{"formula": "copper(I) tetrabromoaluminate (CuAlBr4)", "sg": "P-42c, tetragonal", "xc": "HSE06", "calculated bandgap energy [eV]": 3.96, "observed": "optical gap 4.39 eV (powder, diffuse reflectance onset)"}
{"formula": "Li7Nb8O24", "sg": "P1, triclinic", "xc": "HSE06", "calculated bandgap energy [eV]": 2.34}
{"formula": "Zr3TiO8", "sg": "I-42m, tetragonal", "xc": "HSE06", "calculated bandgap energy [eV]": 5.20}
{"formula": "MgZrO3", "sg": "R3c", "xc": "G0W0 with spin-orbit coupling", "calculated bandgap energy [eV]": 7.19}
{"formula": "strontium hexahydroxozincate (Sr2Zn(OH)6)", "sg": "P21/c, monoclinic", "xc": "r2SCAN+rVV10", "calculated bandgap energy [eV]": 4.18}
{"formula": "rock-salt NdSe", "sg": "Fm-3m", "xc": "r2SCAN+rVV10", "remark": "4f levels left out", "calculated bandgap energy [eV]": 0.00, "observed": "band gap 0 eV (NaCl type, metallic, no gap)"}
{"formula": "CuAlGeSe4", "sg": "I-4, tetragonal", "xc": "HSE06", "calculated bandgap energy [eV]": 2.06, "observed": "CuAlGeSe4 (tetragonal): band gap 2.34 eV"}
{"formula": "CsNaF2", "sg": "P4/nmm, tetragonal", "xc": "HSE06", "calculated bandgap energy [eV]": 7.87}
{"formula": "Sb2AsSe2", "sg": "C2/m, monoclinic", "xc": "HSE06", "calculated bandgap energy [eV]": 0.36}
{"formula": "Ca2Ru3Ir2B4", "sg": "Fmmm", "xc": "r2SCAN", "calculated bandgap energy [eV]": 0.00}
{"formula": "zinc blende cadmium telluride", "sg": "F-43m, cubic", "xc": "an optimally tuned hybrid with spin-orbit coupling", "calculated bandgap energy [eV]": 1.61, "observed": "band gap 1.5 eV (sphalerite, at Γ)"}
{"formula": "Heusler Ni2MnSn", "xc": "r2SCAN", "calculated bandgap energy [eV]": 0.00}
{"formula": "ZrTeSe", "sg": "P3m1", "xc": "HSE06+D3", "calculated bandgap energy [eV]": 0.00}
{"formula": "alpha-lithium antimonide", "xc": "r2SCAN", "calculated bandgap energy [eV]": 0.86, "observed": "band gap 1.0 eV (hexagonal, n-type)"}
{"formula": "Mg2GaPN4", "sg": "Pc, monoclinic", "xc": "HSE06", "calculated bandgap energy [eV]": 4.88}
{"formula": "lithium metasilicate (Li2SiO3)", "sg": "Cmc21, orthorhombic", "xc": "HSE06", "calculated bandgap energy [eV]": 7.17}
{"formula": "tetragonal PdO", "sg": "P42/mmc", "xc": "r2SCAN", "calculated bandgap energy [eV]": 0.00, "observed": "band gap 1.0 eV"}
{"formula": "LiAsTeO6", "sg": "P-31c", "xc": "HSE06", "calculated bandgap energy [eV]": 4.70}
{"formula": "WFeB", "sg": "Pnma, orthorhombic", "xc": "r2SCAN", "calculated bandgap energy [eV]": 0.00}
{"formula": "CaAl2O4", "sg": "P21", "xc": "r2SCAN+rVV10", "calculated bandgap energy [eV]": 4.96}
{"formula": "Mg4Te3S", "sg": "Pmm2, orthorhombic", "xc": "G0W0 with spin-orbit coupling", "calculated bandgap energy [eV]": 3.43}
{"formula": "tin(II) hydroxide chloride (Sn(OH)Cl)", "sg": "P-1, triclinic", "xc": "an optimally tuned hybrid with spin-orbit coupling", "calculated bandgap energy [eV]": 4.28}
{"formula": "Na2ZrF6", "sg": "P21/c", "xc": "PBE0", "calculated bandgap energy [eV]": 9.68}
{"formula": "La3BiO7", "sg": "Cmcm, orthorhombic", "xc": "r2SCAN+rVV10", "calculated bandgap energy [eV]": 1.84}